Calculated properties

Calculations on ordered Cs0.5Rb0.5Ti2V3O12 (R-3) with r2SCAN+U yield a mass per unit volume of 3.33 g/cc and an energy relative to the most stable decomposition products of 0 meV atom⁻¹.
With DFT-HSE06, we obtain for CaTa2O6 (calcium metatantalate) (P-31m) a calculated smallest valence-to-conduction band separation at the same k-point of 5.87 eV and a calculated band gap with SOC of 5.84 eV. When CaTa2O6 (phase not stated) is measured, the band gap is 4.0 eV.
With r2SCAN+rVV10, we obtain for CsCuTeS3 (P213) a dn_avg/dP of 109.27 10⁻³ per GPa, a max. AOFM for longitudinal acoustic waves of 343.92 10⁻¹⁵ s³/kg and a max. Brillouin FOM (n⁷p²/ρv) of 3317.8 10⁻⁹ m² s/kg.
With DFT-r2SCAN, we obtain for the (111) surface plane of Cr23C6-type Fe23B6 a work function of 4.1 eV.
Calculations on wurtzite Ge0.5Si0.5 (P63mc) (temperature: 300) with Boltzmann equation in r2SCAN yield a lattice thermal conductivity (κ_xx + κ_yy + κ_zz)/3 at 300 K in r2SCAN of 111.5 W/(m K), a r2SCAN BTE phonon thermal conductivity κ_ph in the direction of poorest heat conduction at 300 K of 97.88 W/(m K), a max/min LTC anisotropy at 300 K (DFT-r2SCAN + BTE) of 1.21, a mean ratio of phonon line width to phonon frequency at 300 K (DFT-BTE, r2SCAN) of 0.16 % and a Wigner coherence term as a fraction of the total lattice thermal conductivity at 300 K (r2SCAN, Boltzmann transport) of 0.03 %.
With r2SCAN+rVV10, we obtain for Ga2OSe2 (Cmc21) a magnetization M of 0.0 Bohr magnetons per atom.
With BSE on r2SCAN, we obtain for PF3 (phosphorus(III) fluoride) (Cm) a P K-edge linear dichroism of 1.83 Mb and an E_CBM − E_peak for the first P K-edge XANES peak (BSE) of 6.9 eV.
With DFT-r2SCAN, we obtain for Sc3ZrAu4 (Im-3m) (element: Au) an avg. screening shift (Au 4f7/2) of -0.15 eV.
Calculations on Mo10Re3Al (P4/mmm) with r2SCAN, from the Fermi surface yield a ⟨ω_p⟩ of 4.22 eV.
Calculations on the (01-12) surface of ScHfNb4 (P-3m1) with DFT-PBEsol yield a work function of 4.3 eV.
With DFT-r2SCAN, we obtain for ZnAlAsSe (R3m) a volume of 23 Å^3/atom.
Calculations on ZnMnS2 (P-4m2) (temperature: 300) with DFT-HSE06 yield a relative weight of the four-phonon channel in the scattering of phonons that carry heat, from HSE06-based Boltzmann transport at 300 K of 20.9 % and a phonon mean free path at 50% cumulative lattice thermal conductivity at 300 K (BTE, HSE06) of 277.6 nm.
Calculations on InI3 (C2/m) with DFT-r2SCAN yield a calculated energy band gap of 1.9 eV. Measurements on InI3 (P21/c) find a band gap of 2.71 eV (powder, diffuse reflectance).
Calculations on RbBaYWO6 (F-43m) (temperature: 300) with Boltzmann equation in PET-MAD, on a structure that the potential relaxed and DFT didn't yield an orientationally averaged κ_ph at T = 300 K from the BTE with MLIP force constants of 3.51 W/(m K), a lattice contribution to the thermal conductivity at 300 K, maximum over all directions (Boltzmann transport, machine-learnt potential) of 3.51 W/(m K), a smallest principal value of the MLIP-based BTE lattice thermal conductivity tensor at 300 K of 3.51 W/(m K), a max-to-min anisotropy ratio of the phonon thermal conductivity at 300 K from BTE calculations with a machine-learned force field of 1.00, a directionally averaged lattice thermal conductivity κ_L of the isotopically pure crystal at 300 K from the phonon BTE with an ML potential of 3.52 W/(m K) and a MLIP-BTE average phonon linewidth normalized by frequency at 300 K of 2.46 %.
With DFT-HSE06, we obtain for NaZnP (P4/nmm) an assured N_v*K* for holes (HSE06) of 4.9, an assured hole DOS mass m_dh calculated with the HSE06 hybrid functional of 1.37 mₑ, a HSE06 conduction-band complexity factor of 2.1, a HSE06 electron effective mass along the lightest direction of 0.19 mₑ, a HSE06 electron effective mass along the heaviest direction of 3.41 mₑ and a minimum vertical separation between the two lowest conduction bands near the CBM (HSE06) of 0.16 eV.
Calculations on MnV5O12 (P1) with r2SCAN+U yield an energy advantage of parallel spin alignment over the best alternative arrangement of 7 meV per magnetic atom.